- GaNbC2 (P63mc), neutral Nb interstitial, 32-atom cell, from the pure elements: MACE-MPA-0 (machine-learned potential) formation energy -0.87 eV
- hcp La (10-10), 12.7 Å film: DFT (r2SCAN) work function 3.03 eV; vs observed: La (α, hexagonal, P63/mmc): work function = 3.5 eV
- r-BN (R3m), sheet, 5 layers: HSE06@PBE calculated smallest direct gap 5.527 eV; vs observed: BN (hexagonal (layered), P63/mmc): smallest direct gap = 6.42 eV (film, 300 K, photocurrent excitation spectroscopy)
- ZrAgZnC$_2$ (zirconium silver zinc carbide) (I-4m2, No. 119), (100) slab, 8.1 Å film: DFT (PBE) surface energy 0.71 J/m2
- CsSr$_2$AsCl$_2$ (P-6m2, No. 187): hybrid DFT (HSE06) calculated widest gap near the Fermi level 1.134 eV, calculated gap between filled and empty levels 1.134 eV
- In$_2$Ga$_4$As$_5$Sb (P3m1, No. 156), neutral arsenic vacancy (site 1 of 5), 36-atom cell, from the pure elements: DFT (r2SCAN) (remark: doubtful) formation energy 3.59 eV
- Mo, (001) thin film, about 8 Å thick: DFT (PBEsol) density of states within about 0.2 eV of the Fermi level 1.379 states/eV per atom
- Ti$_4$Al$_2$CN (10-10) (P-3m1, No. 164), 5.2 Å film: DFT (PBE) calculated band gap 0.00 eV